| compound | symmetry | case | method | remark | result | experiment |
|---|---|---|---|---|---|---|
| TaVO₄ | I4₁md | - | RPBE | - | density of states within about 0.4 eV of the Fermi level 0.330 states/eV per atom; spin polarisation near the Fermi level 98.37 %; largest spin moment on one atom 1.769 μB | - |
| (101̄1) ilmenite NbNaO₃ surface | - | d_slab = 4.5 Å | HSE06+D3(BJ) | - | computed band gap 5.44 eV | bulk NbNaO3 (orthorhombic perovskite, Pbcm): band gap 3.45 eV |
| GeBi₂S₂Te₂ | R3m | - | rVV10 | - | lowest optical phonon at the zone centre (negative if imaginary) 36.44 cm⁻¹ | - |
| C15b Laves phase SnCu₄Mg | - | - | WC | - | density of states within about 0.4 eV of the Fermi level 0.159 states/eV per atom | - |
| AlGa2P2As | Imm2 | N substituting for P (next to 2 Al and 2 Ga), 1 in 10 | MACE-MPA-0 (machine-learned potential) | - | substitution energy 0.35 eV | - |
| (110) CdO surface | F4̄3m | d_slab = 9.1 Å | RPBE+D3 | - | ionization potential 5.52 eV | - |
| BiSbTe₃ | P2/m | - | PBE+D3(BJ) | - | lattice constant a 7.508 Å; lattice constant b 4.326 Å; lattice constant c 10.36 Å; density 7.263 g/cm³; mean distance to the nearest neighbour 3.052 Å; β of the conventional cell 104.0 ° | - |
| hexagonal Ag₂O | - | neutral Ag vacancy, in the oxygen-rich limit, using a cell of 27 atoms | DFT-LDA | - | formation energy 1.29 eV | - |
| SnSSe | P2₁/m | nanosheet, 2-layer slab | DFT-LDA | - | electron affinity 5.56 eV | - |
| (010) SnAlY₂Si₂ surface | C2/m | d_slab = 6.2 Å | DFT (PBE) | doubtful: it includes the strain energy of another functional's geometry | surface energy 0.88 J/m2 | - |
| (110) β1-AlCu₃ surface | - | d_slab = 8.3 Å | r2SCAN meta-GGA | - | computed band gap 0.00 eV | - |
| SiSSe | P3m1 | nanosheet, 2-layer slab | PBEsol+D3(BJ) | - | hole mass (harmonic mean over directions) 0.384 m_e | - |
| 2H-SnS2 | P-3m1 | sheet, 4 layers | PBEsol+D3(BJ) | - | electron affinity 5.30 eV | SnS2 (P-3m1): electron affinity 4.2 eV |
| InBP2 | P3m1 | (11-20) surface, 5.5 Å film | MACE-MPA-0 (machine-learned potential) | - | surface energy 0.02 J/m2 | - |
| (101̄0) 2H-SiC surface | P6₃mc | 13.4 Å film with H-terminated surfaces | DFT-LDA | - | electron affinity 2.36 eV | - |
| NiAs-type CuSn | P6₃/mmc | - | PET-OMat-S (machine-learned potential) | - | volume 19.4 Å³/atom | volume 19.33 Å³/atom (diffraction) |
| Ta2AsP | Imm2 | - | DFT (PBE) | - | density of states within about 0.2 eV of the Fermi level 0.141 states/eV per atom; shear modulus (Hill average) 106.2 GPa; Young's modulus (Hill average) 268.7 GPa; Poisson's ratio (Hill average) 0.264; longitudinal speed of sound in a polycrystal 5.348 km/s; transverse speed of sound in a polycrystal 3.027 km/s | - |
| In₂SeS | P6₃mc | - | PBE+D3 | - | hole mass (harmonic mean over directions) 0.191 m_e | - |
| TiZrO₄ | Pnc2 | neutral Ti on the Zr site, 24-atom supercell, elemental reference states | DFT-LDA | doubtful: it includes the strain energy of another functional's geometry | formation energy 1.52 eV | - |
| tetragonal TiPbO₃ | - | - | DFT (PBEsol) | - | static dielectric constant 77.9 | static permittivity 200 (tetragonal perovskite, 298 K) |
| Ba₃Si₄ | P4₂/mnm | - | DFT (PBEsol) | - | formation energy -0.47 eV/atom | formation enthalpy -355 kJ/mol (give or take 0.032, by Knudsen effusion) |
| (0001) Sn₃Hg surface | P6₃/mmc | d_slab = 5.5 Å | DFT (PBEsol) | - | mean distance to the nearest neighbour 3.212 Å; distance between the film's outermost nuclei 2.728 Å; shortest distance between two atoms 3.195 Å | - |
| CdCl2-type NiCl₂ | - | nanosheet, layer count 1 | r2SCAN0 | - | magnetic moment 0.67 μB/atom | - |
| (001) FeSi-type RuSi surface | - | d_slab = 11.7 Å | r2SCAN meta-GGA | - | work function 4.59 eV | - |